Calculations on a free-standing 2D crystal of rhombohedral indium(III) telluride (In2Te3) in R-3m (1 ML) with PBE+D3 yield an electron work function of 5.3 eV. With LDA, we obtain for the (110) surface of MnCrGe2 in Fm-3m (4.1 Å film) an electron work function of 4.9 eV. With rVV10, we obtain for a neutral W-on-Te antisite (site 5 of 6) in a sheet of WMo3Se2Te6 (24-atom cell) (remark: doubtful) an electron work function of 5.0 eV. Calculations on S substituting for As (next to 2 Ge and 1 Si) in a sheet of Ge3Si3P4As2 (25% S) with r2SCAN (remark: doubtful) yield an electron work function of 3.8 eV. With vdW-DF-C09, we obtain for the (1 1 0) face of tetragonal MoGeSi in I4mm (9.2 Å thick) an electron work function of 4.2 eV. With PBE, we obtain for the (11-20) face of trigonal NbTaCN in P3m1 (7.5 Å thick) an electron work function of 4.2 eV. With LDA, we obtain for the (10-10) face of dhcp aluminum (12.4 Å thick) an electron work function of 4.0 eV. Experimentally, Al (Fm-3m) has a work function of 4.3 eV (approximate value). Calculations on the (1 0 0) face of orthorhombic ruthenium silicide (Ru5Si3) in Pbam (7.8 Å thick) with BLYP yield an electron work function of 3.9 eV. Calculations on the (1 0 0) face of monoclinic ordered CoGe0.5Si0.5 in P21 (13.6 Å thick) with PBEsol yield an electron work function of 4.6 eV. Calculations on the (1 0 0) face of orthorhombic titanium monosilicide (TiSi) in Cmmm (7.3 Å thick) with r2SCAN yield an electron work function of 3.9 eV. With HSE03, we obtain for the (0001) face of trigonal molybdenum tin silicide (MoSnSi) in P3212 (7.0 Å thick) an electron work function of 4.3 eV. With PBE, we obtain for the (1 1 0) face of tetragonal niobium tetratelluride (NbTe4) in P4/mcc (18.7 Å thick) an electron work function of 4.0 eV. Calculations on the (1 0 1) face of tetragonal Ba122 in I4/mmm (11.3 Å thick) with PBE (remark: doubtful) yield an electron work function of 4.1 eV. Measurements on BaFe2As2 (122-type iron arsenide, I4/mmm) find a work function of 1.8 eV ((001) face, photoemission spectroscopy). Calculations on the (1 0 0) face of tetragonal barium platinum silicide (BaPtSi3) in I4mm (8.8 Å thick) with r2SCAN yield an electron work function of 3.7 eV. With r2SCAN, we obtain for the (1 0 0) face of orthorhombic palladium nickel germanide (PdNiGe) in Pmn21 (7.8 Å thick) an electron work function of 4.8 eV. Calculations on the (1 1 0) face of tetragonal ordered In0.5Ga0.5Se in P4/mmm (11.3 Å thick) with PBEsol+D3(BJ) yield an electron work function of 4.4 eV. With PBE, we obtain for the (10-10) face of trigonal manganese zinc telluride (MnZnTe2) in P-3m1 (10.7 Å thick) an electron work function of 4.8 eV. Calculations on the (11-20) surface of CoAuSi4 in R-3m (7.8 Å film) with PBEsol yield an electron work function of 4.8 eV. Calculations on the (100) surface of RuCuAl4 in P4/nmm (8.3 Å film) with PBE+rVV10L yield an electron work function of 4.2 eV. With r²SCAN+rVV10, we obtain for the (0001) surface of trigonal Te in P3221 (9.9 Å film) an electron work function of 4.5 eV. In the lab, Te (P3121) shows a work function of 4.95 eV. Calculations on the (1 0 0) face of orthorhombic dicobalt silicide (7.2 Å thick) with r2SCAN (remark: doubtful) yield an electron work function of 4.4 eV. Calculations on the (0 1 0) face of monoclinic SnGeSb2Te5 in Cm (9.3 Å thick) with PBE yield an electron work function of 4.7 eV. Calculations on the (1 0 0) face of D022 tantalum trialuminide in I4/mmm (9.7 Å thick) with PBEsol yield an electron work function of 4.4 eV. Experiment gives TaAl3 (phase not stated) a work function of 3 eV (1500 K, approximate). With revPBE, we obtain for the (11-20) face of hexagonal molybdenum phosphide (MoP) in P-6m2 (6.4 Å thick) an electron work function of 4.6 eV. Calculations on a thin film exposing the (110) face of IrCoAl2 intermetallic (approx. thickness 8 Å, Ag instead of the outermost Al) with PW91 yield an electron work function of 4.8 eV. With PBEsol, we obtain for the (1 0 0) face of MnP-type platinum monogermanide (11.5 Å thick) an electron work function of 4.9 eV. With r2SCAN, we obtain for the (100) surface of CoNi2Si6 in I4/mmm (3.8 Å film) an electron work function of 4.5 eV. With LDA, we obtain for a (111) film of Rh (about 11 Å thick, with Pd for the outermost Rh) an electron work function of 5.4 eV. Calculations on the (110) surface of Cr2In in I4/mmm (6.4 Å film) with LDA yield an electron work function of 4.8 eV. With PBEsol, we obtain for the (0 1 0) face of orthorhombic iridium palladium silicide (IrPdSi2) in Pmn21 (10.8 Å thick) an electron work function of 5.0 eV. With PBE, we obtain for a thin film exposing the (110) face of niobium (Nb) (approx. thickness 9 Å, W instead of the outermost Nb) an electron work function of 4.7 eV. With PBEsol, we obtain for the (11-20) face of trigonal InBPAs in P3m1 (5.6 Å thick) an electron work function of 5.0 eV.